[PET-OMat-S (machine-learned potential)] Cu₂KSbSe₄ (space group I4̄2m): heat of formation = -0.3 eV/atom
[WC] Al₂Ga₂S₃Sr₂Te₅ (space group P1): mixing enthalpy with respect to P4/nbm SrGaAlTe₄ and P4/nbm SrGaAlS₄ = 36.00 meV/atom
[DFT-r2SCAN] Cd2SeTe (space group P3m1) (remark: doubtful): average ε∞ = 7.039, isotropically averaged refractive index n(λ → ∞) = 2.653
[DFT-r2SCAN] In₂Ga₄AlSb₇ (indium gallium aluminum antimonide) (space group Imm2): conduction-band effective mass = 0.03 m_0
[PET-OMAD-S (machine-learned potential)] Ti-Au-Zn compound TiAu₄Zn₃ (space group P4/mmm): incompressibility = 134 GPa
[optB88-vdW] YScIn₂N₄ (yttrium scandium indium nitride) (space group R3̄m): orientationally averaged effective hole mass (harmonic average) = 0.614 m_0
[DFT-HSE06] BrClO₂Y₂ (space group P4mm) (remark: doubtful: it relaxed to a cell whose proportions differ from the given one's by over 8%): volume = 21 Å^3/atom
[DFT-HSE06] PbS₃TeZn₃ (space group P3m1): volume = 25 Å^3/atom
[PET-OMat-S (machine-learned potential)] Ni-Al compound Ni₅Al₃ (space group Cmmm), biaxially strained by +2% in the (100) plane: softest optical mode frequency at q = 0 (negative if unstable) = 103.6 cm-1
[r2SCAN0] B₃Ga₅P₈ (space group R3m): calculated minimum direct band gap = 2.587 eV
[PET-OMAD-S (machine-learned potential)] CuInSSe (space group Cc): volume = 22 Å^3/atom
[DFT-r2SCAN] K2PtS2 (space group Cmc21): softest optical mode frequency at q = 0 (negative if unstable) = 21.50 cm-1, average ε∞ = 4.848, isotropically averaged refractive index n(λ → ∞) = 2.202
[DFT-PBEsol] Mg-Ag-Cu compound MgAgCu₂ (space group I4̄m2): elastic modulus C13 = 94.47 GPa, elastic modulus C33 = 133.5 GPa, elastic modulus C44 = 59.46 GPa, isotropically averaged Drude plasma energy = 8.430 eV, Drude plasma frequency for light polarized in the basal plane = 8.273 eV, unscreened plasma frequency along c = 8.736 eV
[DFT-r2SCAN] GaAlN2 (space group Pmn21), -4.5% biaxial strain in the (001) plane: strain energy = 72.45 meV/atom, direction-averaged in-plane stress σip (positive for tension) = -24.96 GPa
[PET-OMAD-S (machine-learned potential)] Pd2MgCu3 (space group P4/mmm): softest optical mode frequency at q = 0 (negative if unstable) = 100.2 cm-1
[HSEsol] CrS (chromium sulfide) (space group P6₃/mmc) (remark: not the ground state; doubtful): volume = 16 Å^3/atom; vs expt.: volume = 14.81 Å³/atom (diffraction)